Be1 Cd1 Se2 (space group Pna21), Sb atom occupying a Se lattice site (site 1 of 2), substituted fraction x = 1/16 by r2SCAN meta-GGA → cell parameter a 6.759 Å, length of lattice vector b 8.092 Å, unit-cell parameter c 6.602 Å, mean dopant-site bond length (CN = 2) 2.404 Å, change in average atomic volume 1.536 %
dicalcium nitride (space group R-3m), C atom occupying a N lattice site, substituted fraction x = 1/16 by r2SCAN meta-GGA → cell parameter a 3.609 Å, unit-cell parameter c 19.38 Å, mean dopant-site bond length (CN = 6) 2.471 Å, change in average atomic volume 1.330 %
Sc7 Te1 (space group Cmcm) by r2SCAN meta-GGA → cell parameter a 3.616 Å, length of lattice vector b 11.56 Å, unit-cell parameter c 18.67 Å
Cu2 Ga2 Sc1 Y1 (space group P-3m1) by r2SCAN meta-GGA → cell parameter a 4.260 Å, unit-cell parameter c 6.781 Å, crystal density 6.237 g/cm3, mean NN distance 2.633 Å, smallest interatomic separation 2.461 Å
Ag1 Ga1 S1 Te1 (space group Cc), Ge atom occupying a Ga lattice site, substituted fraction x = 1/8 by r2SCAN meta-GGA → cell parameter a 8.552 Å, length of lattice vector b 8.607 Å, unit-cell parameter c 6.975 Å, mean dopant-site bond length (CN = 4) 2.586 Å, change in average atomic volume 0.986 %
Mo5 Ta1 W1 (space group I4mm) by r2SCAN meta-GGA → cell parameter a 3.169 Å, unit-cell parameter c 22.26 Å
ordered In0.5Ga0.5Se0.875Te0.125 (space group Pm) by r²SCAN+D3(BJ) → cell parameter a 6.803 Å, length of lattice vector b 3.926 Å, unit-cell parameter c 16.68 Å
As2 Ba1 Mg2 O8 (space group R-3) by r2SCAN meta-GGA → cell parameter a 5.005 Å, unit-cell parameter c 23.40 Å
magnesium pyrovanadate (space group P-1) by r2SCAN meta-GGA → cell parameter a 4.941 Å, length of lattice vector b 5.393 Å, unit-cell parameter c 10.54 Å; vs observed: a = 4.928, b = 5.416, c = 10.67 Å (powder X-ray diffraction, on the paper's own axes)
Ba2 Ga3 Si1 (space group Fmmm) by r2SCAN meta-GGA (remark: doubtful: two programs disagree under PBEsol) → cell parameter a 8.672 Å
Co1 Fe1 Mn6 (space group P4/mmm), Ru atom occupying a Co lattice site, substituted fraction x = 1/4 by DFT (PBEsol) (remark: doubtful) → cell parameter a 4.950 Å, unit-cell parameter c 3.462 Å, mean dopant-site bond length (CN = 12) 2.513 Å, change in average atomic volume 1.430 %
MoSi2-type Au2Al, Sb atom occupying an Al lattice site, substituted fraction x = 1/9 by DFT (PBEsol) → cell parameter a 3.409 Å, unit-cell parameter c 8.579 Å, mean dopant-site bond length (CN = 14) 3.034 Å, change in average atomic volume 3.009 %
cubic titanium trialuminide, Bi atom occupying a Ti lattice site, substituted fraction x = 1/8 by r2SCAN meta-GGA → cell parameter a 4.008 Å, mean dopant-site bond length (CN = 12) 2.918 Å, change in average atomic volume 3.958 %
ordered ZnCl1.5Br0.5 (space group Pmm2), S atom occupying a Cl lattice site (site 3 of 3), substituted fraction x = 1/12 by HSE06+D3 → cell parameter a 3.716 Å, length of lattice vector b 3.790 Å, unit-cell parameter c 11.21 Å, mean dopant-site bond length (CN = 2) 2.306 Å, change in average atomic volume 0.165 %
Ga1 In1 N3 Sc1 (space group P3m1), Cd atom occupying a Sc lattice site (site 2 of 2), substituted fraction x = 1/6 by r2SCAN meta-GGA → cell parameter a 3.398 Å, unit-cell parameter c 16.60 Å, mean dopant-site bond length (CN = 4) 2.233 Å, change in average atomic volume 0.441 %
ordered Hf0.5Ti0.5B2 (space group I-4m2) by r2SCAN meta-GGA → cell parameter a 3.203 Å, unit-cell parameter c 10.76 Å
Nb1 Ru3 Si2 (space group P4/mmm), W atom occupying a Nb lattice site, substituted fraction x = 1/4 by r2SCAN meta-GGA → cell parameter a 2.897 Å, unit-cell parameter c 9.544 Å, mean dopant-site bond length (CN = 14) 2.886 Å, change in average atomic volume -0.673 %
ordered Sn0.125Ge0.25Si0.625 (space group Amm2), Ga atom occupying a Sn lattice site, substituted fraction x = 1/4 by r2SCAN meta-GGA → cell parameter a 3.933 Å, length of lattice vector b 7.955 Å, unit-cell parameter c 11.27 Å, mean dopant-site bond length (CN = 4) 2.398 Å, change in average atomic volume -1.559 %
HgSe (space group P42/mnm), Ga substituting for Hg, 1 in 16 by r2SCAN meta-GGA → cell parameter a 7.515 Å, unit-cell parameter c 4.387 Å, mean dopant-site bond length (CN = 4) 2.461 Å, change in average atomic volume -0.640 %
barium nickelate (space group P63mc), Ti atom occupying a Ni lattice site, substituted fraction x = 1/6 by DFT (PBEsol) → cell parameter a 5.618 Å, unit-cell parameter c 4.797 Å, mean dopant-site bond length (CN = 6) 1.955 Å, change in average atomic volume 1.226 %
lutetium orthovanadate (space group C2/c), Rh atom occupying a vanadium lattice site, substituted fraction x = 1/4 by HSE06 hybrid DFT → cell parameter a 4.991 Å, unit-cell parameter c 11.00 Å, mean dopant-site bond length (CN = 4) 1.835 Å, change in average atomic volume 0.327 %
Ca1 F1 O1 (space group C2/m) by HSE06 hybrid DFT → cell parameter a 6.430 Å, length of lattice vector b 3.926 Å, unit-cell parameter c 6.331 Å, β (conventional cell) 97.94 °
In1 La2 N1 Sr1 (space group P2/m) by r2SCAN meta-GGA → cell parameter a 5.136 Å, length of lattice vector b 5.136 Å, unit-cell parameter c 5.252 Å
1T-platinum(IV) sulfide (space group P-3m1), Bi atom occupying a Pt lattice site, substituted fraction x = 1/9 by r²SCAN+rVV10 → cell parameter a 3.576 Å, unit-cell parameter c 5.332 Å, mean dopant-site bond length (CN = 6) 2.674 Å, change in average atomic volume 5.529 %